Calculations on InZn2CuSe4 in I-42m with full matrix elements in PBEsol, on HSE06's bands yield an electron mobility calculated with full electron–phonon matrix elements of 1900 cm²/Vs.
Calculations on CuFe2Ge2(013) surface in Pmma with r²SCAN yield an E_surf of 1.52 J/m².
With r²SCAN, we obtain for InPdY(11-21) surface in P-62m an E_surf of 1.14 J/m².
With r²SCAN+U, we obtain for Ca6YMn(BO3)6 in P-1 a bulk modulus B of 59 GPa.
With r²SCAN, we obtain for In5Pt2Sc4(10-1) surface in P2/m an electron work function of 4.44 eV.
As measured, SnS (Pnma) has a volume of 24.54 Å³/atom (diffraction). With HSE06+D3, we obtain for SnS in Pnma a volume of 23.1 A^3/atom.
Calculations on Os2NiSr3O9 in P-3m1 with r²SCAN yield a volume of 12.2 A^3/atom.
Calculations on WMg3O6 in R-3 (temperature: 300, grain: 20) with r²SCAN+U yield a r2SCAN+U Boltzmann-transport lattice thermal conductivity κ_l along the highest-κ direction at 300 K of 3.81 W m-1 K-1, a directionally averaged isotopically pure lattice thermal conductivity κ_lat at 300 K from the Boltzmann transport equation with r²SCAN+U of 3.68 W m-1 K-1, a r2SCAN+U BTE 4ph share of heat-carrying phonon scattering at T = 300 K of 8.2 %, a r2SCAN+U BTE phonon MFP at 50% thermal conductivity accumulation at 300 K of 29.2 nm, a BTE-calculated LTC along the a axis at 300 K using r2SCAN+U of 3.81 W m-1 K-1 and a lattice thermal conductivity along the b axis at 300 K (BTE, r2SCAN+U) of 3.81 W m-1 K-1.
Calculations on MgIrO4 in P2/c (double counting: following, bands: r2scan, kelvin: 600, wavelength: 633) with r²SCAN+DMFT at 600 K with a U on the anions (remark: as a metal, which may be false) yield a band gap in the paramagnetic state (DMFT optics) of 0.0 eV, a R(633 nm) from DMFT of 9 %, a DMFT absorption coefficient at 633 nm of 6.3 per μm, a ratio of DMFT to DFT optical spectral weight up to 0.5 eV of 91 %, a solar absorptivity of the planar metal surface from dynamical mean-field theory of 68 % and a daylight transmittance of a 10 nm film of the metal from dynamical mean-field theory of 75.5 %.
With r²SCAN+rVV10, we obtain for HfK3S3 in C2/m a ΔE_f of -1.50 eV/atom.
Calculations on TiGa2O5 in Cmcm with r²SCAN+rVV10 with independent particles and HSE06's gap, where absorption reaches 1 per μm (remark: by direct transitions alone, 0.40 eV above the indirect gap) yield a photon energy at which the absorption coefficient reaches 1 μm⁻¹ of 5.06 eV.
Calculations on Bi3GaS6 in Cmc21 with HSE yield a ΔE_f of -0.43 eV/atom.